Calculations on palladium diantimonide in #15 ((001) plane strained biaxially by -2.4%) with r²SCAN yield a volume per atom of 25.4 Å³ per atom. Experiment gives unstrained PdSb2 (Pa-3) a volume of 22.45 Å³/atom (diffraction).

Calculations on SnSi3O8 in Immm (-1.5% biaxial strain in the (010) plane) with PBEsol yield a volume per atom of 8.7 Å³ per atom.

With PBEsol, we obtain for rhombohedral GeBiSbTe4 in R3m, rhombohedral a volume per atom of 29.8 Å³ per atom.

Calculations on Cd$_2$SSe in #156 ((11$\bar{2}$0) plane strained biaxially by -1.5%) with MACE-MPA-0 (machine-learned potential) yield a volume per atom of 27.9 Å³ per atom.

With PET-MAD-S 1.6 (machine-learned potential), we obtain for Ti$_3$AlGe (titanium aluminum germanide) in #221 a volume per atom of 20.2 Å³ per atom.

With GFN1-xTB (tight binding), we obtain for GeSi4 in R3m (-1% biaxial strain in the (10-10) plane) a volume per atom of 22.1 Å³ per atom.

With PET-OMat-S+D3(BJ) (machine-learned potential), we obtain for rutile tin dioxide in #136 ((001) plane strained biaxially by +2.4%) a volume per atom of 12.8 Å³ per atom. In experiments on unstrained SnO2 (P42/mnm), the volume is 11.92 Å³/atom (diffraction).

Calculations on MgZn4O5 in Imm2 (+2.4% uniaxial strain along [010]) with PET-MAD-S 1.6 (machine-learned potential) yield a volume per atom of 11.9 Å³ per atom.

Calculations on Ga$_5$SbAs$_4$ in #160 with PET-OMat-S (machine-learned potential) yield a volume per atom of 25.0 Å³ per atom.

Calculations on SrFe$_2$GeO$_6$ in #123 (pressurized to 2 GPa) with PBEsol yield a volume per atom of 10.4 Å³ per atom.

Calculations on MgSc$_2$C$_2$ (magnesium scandium carbide) in #187 ((0001) plane strained biaxially by -1%) with AM05 yield a volume per atom of 15.1 Å³ per atom.

With r²SCAN, we obtain for cubic niobium nitride a volume per atom of 10.7 Å³ per atom. Experiment gives it a volume of 10.47 Å³/atom (diffraction).